Simulation summary

crystal, space group, system, theory, remark, computed bandgap energy [eV], experiment
Pd2AuGa intermetallic, "P42/mmc, No. 131", -, DFT-r2SCAN, -, 0.00, -
BS (boron monosulfide), "P-3m1, No. 164", -, revPBE0, -, 3.92, "BS (rhombohedral (r-BS), R-3m): optical gap 3.1 eV (powder, absorption onset at 400 nm, p-type, UV-vis absorption)"
rhombohedral LaAlO3, R-3c, -, DFT-HSE06, -, 5.30, "band gap 5.6 eV (single crystal, optical measurement)"
Mn2Fe3Pd2Ni3 intermetallic, "P4/mmm, No. 123", same cell size and shape as Mn2Fe3Co2Ni3, HISS, -, 0.00, -
barium indium bismuth phosphide (Ba2InBiP), "P21/m, No. 11", under an applied pressure of 0.5 GPa, PBEsol+D3(BJ), -, 0.00, -
Sn2Pb2SSe3, "P3m1, No. 156", -, M05-2X, -, 3.19, -
L12 Pt3Ag, -, +0.75% axial strain in the [111] direction, M11-L, -, 0.00, -
SnPt3S3Se5, Pm, +1% biaxial strain in the (001) plane, DFT (LDA), doubtful: the gap is so narrow that the bands may be crossed or inverted, 0.13, -
W2AlInS8, C2/m, C2/m order with 0% unlike pairs, DFT-PBEsol, -, 0.00, -
strontium magnesium indium germanide (SrMg2InGe), "I4mm, No. 107", under an applied pressure of 3 GPa, DFT-PBEsol, -, 0.00, -
BiBr3 (bismuth(III) bromide), "R-3, No. 148", -, HSE06+D3, -, 3.65, -
AgHgSI, "Pmma, No. 51", biaxially strained by +0.8% in the (001) plane, LMBJ, -, 2.18, -